Calculated properties

Calculations on tetragonal BiOBr [P4/nmm, No. 129] (uniaxially strained by +0.75% along [100]) with r²SCAN+D4 yield an average volume per atom of 21.1 Å3/atom. In experiments on unstrained BiOBr (P4/nmm), the volume is 20.64 Å³/atom (diffraction).
With LDA, we obtain for NiSbTe4 [P2/m, No. 10] (uniaxially strained by +1.6% along [100]) an average volume per atom of 26.1 Å3/atom.